Simulation summary

[PET-OMat-S (machine-learned potential)] gallium tantalate [C2/m]: cell volume per atom = 12.9 Å³ per atom
[DFT (LDA)] ZnGeTe [P3m1]: cell volume per atom = 21.0 Å³ per atom
[DFT-HSE06] 2H-InAgO2: cell volume per atom = 14.8 Å³ per atom; vs experimental value: InAgO2 (R-3m): volume 14.63 Å³/atom (diffraction)
[DFT-r2SCAN] double perovskite barium nickel tungstate: cell volume per atom = 13.2 Å³ per atom; vs experimental value: volume 13.12 Å³/atom (diffraction)
[DFT-r2SCAN] Sc4SiO8 [C2/m]: cell volume per atom = 11.4 Å³ per atom
[DFT-r2SCAN] TaMnRh2 [P4/mmm]: cell volume per atom = 14.9 Å³ per atom
[DFT-r2SCAN] Gd2CN2O2 [P-3m1]: cell volume per atom = 14.5 Å³ per atom
[MACE-MPA-0 (machine-learned potential)] CrMoC2 [P-6m2]: cell volume per atom = 9.5 Å³ per atom
[DFT-r2SCAN] Nb3MoRu2 [P4/mmm], -0.75% strain applied along the [001] axis: cell volume per atom = 16.1 Å³ per atom
[MACE-MPA-0+D3(BJ) (machine-learned potential)] ordered Ga0.4Al0.6P [Cm], -0.75% strain applied along the [100] axis: cell volume per atom = 20.1 Å³ per atom
[PET-OMat-S (machine-learned potential)] Zr4Pt7Ge6 [Im-3m], pressure: 2.5 GPa: cell volume per atom = 17.0 Å³ per atom
[SevenNet-l3i5 (machine-learned potential)] K6Fe2O5 [Cm], +1.6% strain applied along the [001] axis: cell volume per atom = 21.3 Å³ per atom
[SevenNet-l3i5 (machine-learned potential)] CuAuSn [I4/mmm], (001) plane strained biaxially by +3%: cell volume per atom = 19.4 Å³ per atom
[MACE-MPA-0 (machine-learned potential)] RbKAuBr4 [Pmmm]: cell volume per atom = 38.9 Å³ per atom
[DFT-PBEsol] Sr3SiO [Pnma], -1.2% biaxial strain in the (001) plane: cell volume per atom = 24.5 Å³ per atom; vs experimental value: unstrained Sr3SiO (Pnma): volume 25.54 Å³/atom (diffraction)
[MS0] chromium monoboride [P6_3/mmc]: cell volume per atom = 8.9 Å³ per atom; vs experimental value: CrB (Cmcm): volume 8.50 Å³/atom (diffraction)
[DFT-PBEsol] cubic potassium hexachlorostannate(IV) [Fm-3m], (001) plane strained biaxially by +1%: cell volume per atom = 27.4 Å³ per atom; vs experimental value: unstrained K2SnCl6 (Fm-3m): volume 27.64 Å³/atom (diffraction)
[DFT-PBEsol] ZrSiS4 [I4_1/amd], pressure: 2 GPa: cell volume per atom = 20.3 Å³ per atom
[rev-vdW-DF2] stannous oxide [Pmn2_1]: cell volume per atom = 19.0 Å³ per atom; vs experimental value: SnO (P4/nmm): volume 17.46 Å³/atom (diffraction)
[GFN1-xTB (tight binding)] Nb7Mo [I4/mmm]: cell volume per atom = 18.5 Å³ per atom
[DFT-PBEsol] Ba2AuAg3Ge4 [P-4m2], at 3 GPa: cell volume per atom = 21.5 Å³ per atom
[r2SCAN+rVV10] CoRu2Sb [Fm-3m]: cell volume per atom = 14.3 Å³ per atom
[PET-OMat-S (machine-learned potential)] La3BiSe2 [P-3m1], pressure: 1.5 GPa: cell volume per atom = 30.4 Å³ per atom
[MACE-MPA-0 (machine-learned potential)] Cr2Mn3Al [P4/mmm], (100) plane strained biaxially by -0.75%: cell volume per atom = 11.6 Å³ per atom
[DFT-HSE06] Mg2PtPd3 [Cmmm], (001) plane strained biaxially by +1.5%: cell volume per atom = 15.5 Å³ per atom
[DFT-r2SCAN] Ba3SrTaNbO9 [P3m1]: cell volume per atom = 15.6 Å³ per atom
[DFT (LDA)] UAs [Pm-3m]: cell volume per atom = 19.9 Å³ per atom; vs experimental value: UAs (Fm-3m): volume 23.96 Å³/atom (diffraction)
[DFT-PBEsol] MnPtCu2 [P4/mmm]: cell volume per atom = 12.9 Å³ per atom
[DFT-HSE06] rock-salt SnP [Fm-3m]: cell volume per atom = 21.2 Å³ per atom
[DFT-HSE06] ZrAgSi2 [P4/nmm]: cell volume per atom = 16.9 Å³ per atom
[HSEsol] MoFeGa [I4mm] (remark: doubtful): cell volume per atom = 12.5 Å³ per atom
[HSE06+D3] C4H10Se [P1], (010) plane strained biaxially by +0.5%: cell volume per atom = 9.7 Å³ per atom